DFT results

According to r²SCAN+U, TiMn3O6 in P1 has a ΔH_f of -2.3 eV per atom.
At the GGA-PBE level, Ag2KAsO4 in I-42m shows a ρ of 5.06 g/cm^3, an E_hull (compound itself excluded from the hull) of -3 meV atom⁻¹ and an E_coh of 3.67 eV per atom.
According to GGA-PBE, TiTa3Nb2Sn2 in Pmm2 has a bulk modulus B of 162 GPa.
At the HSE level, CsCl-type SrO shows a calculated bandgap of 4.3 eV. In experiments on SrO (Fm-3m), the band gap is 5.8 eV.
According to r²SCAN+U, TaNi2Bi3O9 in P2_12_12_1 has a mean atomic volume of 13 Å³/atom.
At the HSE level, Mn2AgLi3S4 in I-4 (remark: from a coarse k-mesh) shows an average altermagnetic splitting ⟨ΔE⟩ from HSE06 of 0.072 eV.
According to r²SCAN, Fe6NbGe6 in P6/mmm has a mean atomic volume of 14 Å³/atom. As measured, Fe6NbGe6 (P6/mmm) has a volume of 13.40 Å³/atom (diffraction).
According to r²SCAN, LiCuF4 in P21212 has a calculated E_g^dir of 1.72 eV.
According to r²SCAN+U, ReFeF7 in P1 has a ΔH_f of -2.3 eV per atom.
At the r²SCAN level, In2Pd6B in Fm-3m shows a net magnetization of 0.0 μB/atom.
According to r²SCAN, HgCu2CaSr4 in I4/mcm has a ρ of 4.49 g/cm^3, an E_hull (compound itself excluded from the hull) of 27 meV atom⁻¹, an E_coh of 2.36 eV per atom and a total DOS at the Fermi energy of 0.64 per eV per atom.
According to r²SCAN+U, La2NiVO6 in R-3 has a ΔH_f of -3.0 eV per atom.
According to r²SCAN, TiZr2B6 in P6/mmm has a rigidity modulus of 240.6 GPa and a Young modulus of 544 GPa.
According to GGA-PBE, Gd6Co2Sn in Immm has a net magnetization of 4.8 μB/atom.
According to r²SCAN, Li3BN2 in I-42d has a ΔH_f of -0.6 eV per atom. In experiments on Li3BN2 (P42/mnm), the formation enthalpy is -534.5 kJ/mol (high-temperature oxide melt drop solution calorimetry).
According to HSE, LuAgK2Cl6 in Fm-3m has a net magnetization of 0.0 μB/atom.